Simulation summary

When alpha-aluminum trihydride (-1% biaxial strain in the (10-10) plane) is calculated with PBE0, the calculated E$_g$ (direct) is 4.764 eV. In experiments on unstrained AlH3 (R-3c), the optical gap is 3.72 eV (powder, UV-vis diffuse reflectance absorption edge).
When NaNCSe (space group R3m) is calculated with HSE06@PBE, the calculated E$_g$ (direct) is 4.387 eV.